Calculated properties

Q: What does rev-vdW-DF2 give for ω-Ti (at a pressure of 4 GPa) (remark: without LO-TO splitting)?
A: The highest optical phonon frequency at Γ is 223 cm-1.

Q: What does PET-OMAD-S (machine-learned potential) give for O6SeW (space group P4mm) (remark: without LO-TO splitting)?
A: The highest optical phonon frequency at Γ is 985 cm-1.

Task: estimate the MACE-MPA-0 (machine-learned potential) result for GeHfO4 (space group P-4m2) (remark: without LO-TO splitting).
Answer: highest optical phonon frequency at Γ 708 cm-1

Measurements on O2Sn (rutile, P42/mnm) find a highest zone-centre phonon of 776 cm⁻¹ (B2g Raman).
Q: What does DFT-PBEsol give for O2Sn (space group P42/nmc) (remark: doubtful; without LO-TO splitting)?
A: The highest optical phonon frequency at Γ is 703 cm-1.

Q: What does DFT-r2SCAN give for CsCl-type MgRh (space group Pm-3m) (remark: without LO-TO splitting)?
A: The highest optical phonon frequency at Γ is 286 cm-1.

Task: estimate the DFT-PBEsol result for FePd (space group Pm-3m) (remark: not the ground state; without LO-TO splitting).
Answer: highest optical phonon frequency at Γ 185 cm-1

Task: estimate the PET-OMat-S (machine-learned potential) result for Se6Sn7Te (space group C2/m) (remark: without LO-TO splitting).
Answer: highest optical phonon frequency at Γ 141 cm-1

Task: estimate the PET-OMat-S (machine-learned potential) result for FePd3 (space group Pmmm) (remark: without LO-TO splitting).
Answer: highest optical phonon frequency at Γ 205 cm-1

Task: estimate the PET-OMat-S (machine-learned potential) result for Hf3NbSi8 (space group C222) (remark: without LO-TO splitting).
Answer: highest optical phonon frequency at Γ 373 cm-1

As measured, MgO3Ti (R-3) has a highest zone-centre phonon of 714 cm⁻¹ (powder, 293 K, Raman spectroscopy).
Task: estimate the DFT-r2SCAN result for MgO3Ti (space group R3m) (remark: without LO-TO splitting).
Answer: highest optical phonon frequency at Γ 736 cm-1

Task: estimate the DFT-r2SCAN result for sulvanite-type Cu3Se4Ta (space group P-43m) (+0.8% axial strain in the [111] direction) (remark: without LO-TO splitting).
Answer: highest optical phonon frequency at Γ 279 cm-1

Q: What does MACE-MPA-0 (machine-learned potential) give for Br3Cl3Cs2Sr2 (space group P-4m2) (remark: without LO-TO splitting)?
A: The highest optical phonon frequency at Γ is 234 cm-1.

Task: estimate the PBE+D3(BJ) result for S3Sb2 (space group Pnma) (+1.5% axial strain in the [010] direction) (remark: without LO-TO splitting).
Answer: highest optical phonon frequency at Γ 323 cm-1

When MnTe (F-43m) is measured, the highest zone-centre phonon is 190 cm⁻¹ (film, 17 K, Raman scattering).
Q: What does DFT-r2SCAN give for MnTe (space group Fm-3m) (remark: not the ground state; without LO-TO splitting)?
A: The highest optical phonon frequency at Γ is 109 cm-1.

Q: What does DFT-PBEsol give for Cu7NaO4 (space group C2/m) (remark: without LO-TO splitting)?
A: The highest optical phonon frequency at Γ is 674 cm-1.

Task: estimate the PET-OMAD-S (machine-learned potential) result for Al8AsP7 (space group Cm) (remark: without LO-TO splitting).
Answer: highest optical phonon frequency at Γ 448 cm-1

Task: estimate the SevenNet-0 (machine-learned potential) result for Ba2NbO6Zr (space group P4/mmm) (remark: without LO-TO splitting).
Answer: highest optical phonon frequency at Γ 583 cm-1

Q: What does PET-OMat-S (machine-learned potential) give for Mo2NbW (space group P2/m) (remark: without LO-TO splitting)?
A: The highest optical phonon frequency at Γ is 253 cm-1.

Task: estimate the MACE-MPA-0 (machine-learned potential) result for MnP2V (space group P-3m1) (remark: without LO-TO splitting).
Answer: highest optical phonon frequency at Γ 393 cm-1

Q: What does PET-MAD-S 1.6 (machine-learned potential) give for Cd3Ga3K2 (space group R3m) (remark: without LO-TO splitting)?
A: The highest optical phonon frequency at Γ is 189 cm-1.

Task: estimate the MACE-MPA-0 (machine-learned potential) result for Ge2Si2TaTi (space group F222) (remark: without LO-TO splitting).
Answer: highest optical phonon frequency at Γ 327 cm-1

Experiment gives unstrained AlP (F-43m) a zone-centre TO phonon of 54.6 meV, or 440 cm⁻¹ (300 K).
Task: estimate the DFT-PBE result for B3 AlP (under biaxial strain of +0.75% in the (001) plane) (remark: without LO-TO splitting).
Answer: highest optical phonon frequency at Γ 425 cm-1

Q: What does DFT-PBE give for O3SiZn (space group R32) (remark: without LO-TO splitting)?
A: The highest optical phonon frequency at Γ is 778 cm-1.

Task: estimate the MACE-MPA-0+D3(BJ) (machine-learned potential) result for Al6GaP7 (space group R3m) (remark: without LO-TO splitting).
Answer: highest optical phonon frequency at Γ 462 cm-1

Task: estimate the MEAM (force field) result for hexagonal close-packed Li (shear strain of +1.8% between the [11-20] and [1-100] directions) (remark: without LO-TO splitting).
Answer: highest optical phonon frequency at Γ 252 cm-1

Q: What does r²SCAN+D3(BJ) give for Br3Si (space group C2/m) (shear strain of +3.38% between the [100] and [010] directions) (remark: without LO-TO splitting)?
A: The highest optical phonon frequency at Γ is 554 cm-1.

Task: estimate the SevenNet-0 (machine-learned potential) result for ScFe2BiO6 (space group R3) (remark: without LO-TO splitting).
Answer: highest optical phonon frequency at Γ 668 cm-1

Measurements on unstrained O2Ti (P42/mnm) find a highest zone-centre phonon of 828 cm⁻¹ (300 K, polarised Raman).
Task: estimate the Buckingham (force field) result for rutile (O2Ti) (+1.5% (001) biaxial strain, out-of-plane dimension fixed) (remark: without LO-TO splitting).
Answer: highest optical phonon frequency at Γ 817 cm-1

Task: estimate the MACE-MPA-0 (machine-learned potential) result for CaHf4O12Sn2Sr (space group I4/mmm) (remark: without LO-TO splitting).
Answer: highest optical phonon frequency at Γ 799 cm-1

Task: estimate the SevenNet-0 (machine-learned potential) result for GeSi10Sn (space group Cm) (remark: without LO-TO splitting).
Answer: highest optical phonon frequency at Γ 412 cm-1

Task: estimate the SevenNet-0 (machine-learned potential) result for HfMnOsV (space group F-43m) (remark: without LO-TO splitting).
Answer: highest optical phonon frequency at Γ 165 cm-1

Task: estimate the DFT-PBEsol result for BiF6NaRb2 (space group P4/mmm) (keeping the Cs2NaBiF6 lattice) (remark: without LO-TO splitting).
Answer: highest optical phonon frequency at Γ 421 cm-1